DFT results

Cu2Br3Cl (Pm), on the lattice of Ag2Br3Cl by rVV10 → net moment 0.17 μB/atom
Pd3ScMg2 (P4/mmm) by r²SCAN → volume 16.5 Å³/atom
TiCaF6 (Fm-3m) by vdW-DF-cx → volume 17.6 Å³/atom; vs measured: TiCaF6 (R-3m): volume 16.99 Å³/atom (diffraction)
Co3PtRu2Ta2 (C2/m) by HISS+SOC → density of states within about 0.2 eV of the Fermi level 0.224 states/eV per atom
Pt2Hf3SSe9 (P3m1) by rVV10 → volume 24.2 Å³/atom
PtCsO6I (P312) by WC → energy of formation -0.82 eV/atom
GaHgAsS (R3m) by PET-MAD-S 1.6 (machine-learned potential) → energy of formation -0.39 eV/atom
NbS (P-6m2) by LDA → lowest optical phonon at the zone centre (negative if imaginary) 369.3 cm⁻¹
Sr2CaSnTe4 (P2/m) by HSE06 → calculated smallest direct gap 2.337 eV
CdInIr2 (P4/mmm) by r²SCAN → density 15.31 g/cm³, mean distance to the nearest neighbour 2.771 Å, lattice constant a 3.208 Å, lattice constant c 6.444 Å, mean distance from the Cd site to its 8 nearest neighbours 2.806 Å
SiTe2 (I-42d), uniaxial strain ε = -0.8% along [001] by r²SCAN (remark: without LO-TO splitting) → top optical phonon 378 cm-1
SnZnCu2S4 (P-42m), (001) plane strained biaxially by -2.4% by PET-OMAD-S (machine-learned potential) → lowest optical phonon at the zone centre (negative if imaginary) 64.72 cm⁻¹
CaIrCoSi2 (I-4m2) by GGA-PBEsol → energy of formation -0.81 eV/atom
Al7P4As2Sb (R3m) by PET-OMat-S (machine-learned potential) → volume 22.8 Å³/atom
Hf3Rh2Cu (P4/mmm), on the lattice of Hf3Co2Cu by SevenNet-l3i5 (machine-learned potential) → lowest optical phonon at the zone centre (negative if imaginary) 51.27 cm⁻¹
BeO2 (Pa-3), (001) plane strained biaxially by +2% by GGA-PBEsol → energy relative to the unstrained cell 5.770 meV/atom, mean in-plane stress, positive in tension 6.783 GPa
Mg2C3 (Pnnm) by HSE06 → calculated smallest direct gap 3.523 eV
Si2CGe (Pmm2), -2.25% strain along the [010] axis, no transverse cell relaxation by LDA → calculated band gap 0.00 eV
c-Zr3N4, (001) plane strained biaxially by +2% by GGA-PBEsol → energy relative to the unstrained cell 11.67 meV/atom, mean in-plane stress, positive in tension 8.174 GPa
hexagonal MoTe2 by r²SCAN+rVV10 (remark: doubtful: two programs disagree under rVV10) → lattice thermal conductivity along the c axis at 300 K 2.252 W/(m K); vs measured: thermal conductivity 2.5 W/(m K) (single crystal, along c, 300 K, TDTR)
Cd4Mg2Se5Te (P3m1) by r²SCAN (remark: without LO-TO splitting) → top optical phonon 299 cm-1
SnLa2PbO6 (R3) by MACE-MPA-0+D3(BJ) (machine-learned potential) → volume 16.3 Å³/atom
Co2RhIr2 (Cmcm) by GGA-PBEsol → volume 12.4 Å³/atom
TaP (I41md), -3.6% uniaxial strain along [001] by r²SCAN → lowest optical phonon at the zone centre (negative if imaginary) 144.9 cm⁻¹